Simulation summary

formula, symmetry, functional, volume [Å³ per atom], measured
ordered Ga0.5Al0.125In0.375Sb, "P3m1, no. 156", MACE-MPA-0 (machine-learned potential), 32, -
t-BaF4Sn, -, PBEsol+D3, 17, -
rock-salt FNa, -, PBE, 13, "volume = 12.44 Å³/atom (303 K, diffraction)"
Sc3InN4, R-3m, PBE, 12, -
Al4As6Ga2InP, "Cm, no. 8", MACE-MPA-0 (machine-learned potential), 24, -
BiSb3Se2Te4, "Cm, no. 8", PBE+D3(BJ), 30, -
AsP, Cmc21, PBE+D3(BJ), 20, -
Al4NiO8Pd, "F-43m, no. 216", PET-OMat-S (machine-learned potential), 10, -
InO7ScSi2, "C2, no. 5", LDA, 12, -
ordered W0.5Mo0.5N, "P3m1, no. 156", PBE, 12, -
NbWTi2O8, Pm, r2SCAN, 11, -
Pt2S3Se3Sn, "Cm, no. 8", LDA, 20, -
ordered Si1.5Ge0.5C, "I-4m2, no. 119", PBEsol, 13, -
MgZn3O4, Cm, r2SCAN, 12, -
GaO3Sc, "R3c, no. 161", MACE-MPA-0 (machine-learned potential), 11, -
ordered In0.4Ga0.2Al0.4Sb, "Cm, no. 8", PBE, 33, -